Simulation summary

RbSb [P212121]; DFT (LDA); formation energy from the elements -0.45 eV atom⁻¹ [experiment: formation enthalpy = -100 kJ/mol (298.15 K, National Bureau of Standards selected value)]
gupeiite (triiron silicide); DFT (LDA); net magnetic moment μ 1.00 μ_B/atom [experiment: saturation moment per atom = 1.27 μB (D0_3, 6.5 K, bulk, prepared at 800 C)]
orthorhombic EuGa$_2$Se$_4$ [Fddd]; HSEsol; volume per atom 25.8 A^3/atom [experiment: volume = 26.18 Å³/atom (diffraction)]
tetragonal terbium tetraboride (TbB$_4$) [P4/mbm]; revPBE+D3; volume per atom 9.9 A^3/atom [experiment: volume = 10.22 Å³/atom (diffraction)]
hexagonal Sc$_5$Sn$_3$ [P6$_3$/mcm]; vdW-DF-cx; volume per atom 22.8 A^3/atom [experiment: volume = 22.85 Å³/atom (diffraction)]
half-Heusler titanium nickel stannide [F$\bar{4}$3m]; r2SCAN0; Debye characteristic temperature 434 K [experiment: Debye temperature = 417 K (calorimetric, low-temperature specific heat)]
monoclinic calcium aluminum silicon nitride (CaAlSiN$_3$) [Cc]; PBE0; formation energy from the elements -1.40 eV atom⁻¹
B2 thallium monobromide, at the r2SCAN+rVV10 geometry; r2SCAN+rVV10 with independent particles and r2SCAN+rVV10's gap, at long wavelengths; refr. index 2.45; birefringence 0.000 [experiment: refractive index = 2.424 (CsCl type, at 578 nm)]
trigonal Rb$_3$Sb$_2$Br$_9$ [P$\bar{3}$m1], at the r2SCAN+rVV10 geometry; G₀W₀@r2SCAN, plus r2SCAN's shift by spin-orbit coupling; calculated band gap 3.03 eV [experiment: optical gap = 2.48 eV]
monoclinic LaSbS$_2$Br$_2$ [P2$_1$/c]; HSE06+D3; formation energy from the elements -1.50 eV atom⁻¹
orthorhombic neodymium ferrite (NdFeO$_3$) [Pnma]; HSEsol (remark: 4f levels left out); calculated min. direct gap 3.52 eV [experiment: optical gap = 2.06 eV (orthorhombic)]
monoclinic RbPb$_2$Cl$_5$ [P2$_1$/c]; DFT-r2SCAN; calculated band gap 4.09 eV [experiment: band gap = 4.83 eV (monoclinic)]
orthorhombic CaZn$_2$ [Imma]; PBE+D3; formation energy from the elements -0.29 eV atom⁻¹ [experiment: formation enthalpy = -22.5 kcal/mol (298 K)]
Ti2CS [P63/mmc]; OFR2; volume per atom 12.3 A^3/atom [experiment: volume = 12.49 Å³/atom (diffraction)]
sulvanite Cu$_3$VS$_4$, with r2SCAN cell and atomic positions; DD-r2SCANH with spin-orbit coupling; calculated min. direct gap 2.51 eV
monoclinic potassium lutetium double tungstate (KLuW$_2$O$_8$) [C2/c]; RPBE; a-axis lattice constant 11.079 Å; cell parameter along the b axis 10.444 Å; lattice constant c 7.778 Å; unit-cell angle β 131.74 degrees [experiment: a = 10.576, b = 10.214, c = 7.487 Å (single crystal, single-crystal X-ray diffraction, on the paper's own axes)]
chromite (FeCr$_2$O$_4$); MS2 (remark: in its own antiferromagnetic order); net magnetic moment μ 0.00 μ_B/atom [experiment: saturation moment per atom = 0.12 μB (spinel)]
orthorhombic GdNi [Cmcm]; RPBE; spin moment per Gd atom 6.99 μB; spin moment per Ni atom 0.04 μB [experiment: ordered moment = 0.12 μB (for Ni, roughly, spin and orbital parts together, opposite to the Gd moments, at 25 K, by x-ray magnetic circular dichroism, on a polycrystal)]
GdFe3(BO3)4 [R32]; r2SCAN+U (remark: in its own antiferromagnetic order); net magnetic moment μ 0.00 μ_B/atom
bcc elemental tantalum; r2SCAN+rVV10; atomization energy per atom 8.34 eV atom⁻¹ [experiment: cohesive energy = 8.089 eV per atom (sublimation energy)]
K2CrO4 [Pnma]; DFT-PBEsol; highest Γ phonon frequency (with NAC) 977 cm⁻¹
orthorhombic Cs$_2$Cd$_3$Te$_4$ [Ibam]; DFT-HSE06; volume per atom 39.7 A^3/atom [experiment: volume = 37.08 Å³/atom (diffraction)]
orthorhombic NaGe$_3$P$_3$ [Pmc2$_1$]; vdW-DF3-opt2; calculated min. direct gap 1.38 eV
spinel nickel(II) chromite [Fd$\bar{3}$m]; RPBE; net magnetic moment μ 0.57 μ_B/atom [experiment: saturation moment per atom = 0.043 μB (spinel)]
tetragonal LaCoGe$_3$ [I4mm]; LAK; spin moment per Co atom 0.00 μB
cubic silver orthomolybdate (Ag$_2$MoO$_4$) [Fd$\bar{3}$m]; optB86b-vdW; volume per atom 14.4 A^3/atom [experiment: volume = 14.45 Å³/atom (298 K, diffraction)]
alpha-moly disilicide; optB86b-vdW; bulk modulus B$_0$ 207 GPa [experiment: bulk modulus = 191.8 GPa (tetragonal, about 95% dense, 5.991 g/cc)]
orthorhombic gadolinium scandium oxide (GdScO$_3$) [Pnma]; vdW-DF-cx; volume per atom 12.4 A^3/atom [experiment: volume = 12.47 Å³/atom (diffraction)]
wüstite (iron monoxide); DFT-PBEsol; volume per atom 9.3 A^3/atom [experiment: volume = 10.12 Å³/atom (298 K, diffraction)]
Mg2Pb [Fm-3m]; r2SCAN+rVV10; a-axis lattice constant 6.806 Å [experiment: a = 6.81 Å (cF12)]
hexagonal vanadium diboride; rVV10; formation energy from the elements -0.67 eV atom⁻¹ [experiment: formation enthalpy = -212.1 kJ/mol (298 K, solute-solvent drop calorimetry)]
CsCl-type TmCd [Pm-3m]; vdW-DF-cx; volume per atom 24.0 A^3/atom [experiment: volume = 24.21 Å³/atom (diffraction)]